[r²SCAN] CeGe₂Ru₂ (space group I4/mmm): volume = 18.2 Å3/atom
[r²SCAN] LaMg4Pd (space group Pmma): volume = 23.7 Å3/atom
[r²SCAN] AlCo₃Fe₂ (space group P3̄m1): volume = 11.4 Å3/atom
[r²SCAN] YAuIn2 (space group I4/mmm): volume = 23.0 Å3/atom
[r²SCAN] Fe₂KS₃ (space group Cmcm): volume = 23.0 Å3/atom [lab value: volume 22.51 Å³/atom (diffraction)]
[r²SCAN+rVV10] magnesium scandium selenide spinel: volume = 24.6 Å3/atom
[r²SCAN] Si₅Y₃ (space group P6̄2c): volume = 20.1 Å3/atom
[r²SCAN] Pd₆S (space group P3̄1c): volume = 15.3 Å3/atom
[HSEsol] In₄Se₈Sn (space group R3m): volume = 26.4 Å3/atom
[rev-vdW-DF2] AsAuS (space group P2₁/m): volume = 22.8 Å3/atom
[r²SCAN+rVV10] CsHgSe₃Y (space group Cmcm): volume = 30.9 Å3/atom [lab value: volume 30.65 Å³/atom (153 K, diffraction)]
[r²SCAN] Ti4WIr3 (space group Im-3m): volume = 15.0 Å3/atom
[PBEsol] CaCu₆Ge₂ (space group P4/mmm): volume = 14.5 Å3/atom
[r²SCAN] L21 InPd₂Ti: volume = 16.4 Å3/atom
[r²SCAN+rVV10] Ge₂Te₃ (space group C2/m): volume = 35.3 Å3/atom
[PBE0] SrZn2O3 (space group Immm): volume = 12.3 Å3/atom
[r²SCAN] Cu₂SnTh₂ (space group P4/mbm): volume = 22.8 Å3/atom
[r²SCAN] NaZr2AsTe2 (space group P-3m1): volume = 25.2 Å3/atom
[r²SCAN] S₃SeZn₄ (space group Pmn2₁): volume = 20.3 Å3/atom
[r²SCAN] CaO₂ (calcium peroxide) (space group I4/mmm): volume = 12.0 Å3/atom
[r²SCAN] Hf₃NSi (space group Cmcm): volume = 15.8 Å3/atom
[r²SCAN] Mg7Ag2 (space group P-3m1): volume = 20.2 Å3/atom
[r²SCAN] Ba6Pt2Zn (space group P-31m): volume = 46.9 Å3/atom
[r²SCAN] CaPt4Si2 (space group P42/mnm): volume = 16.4 Å3/atom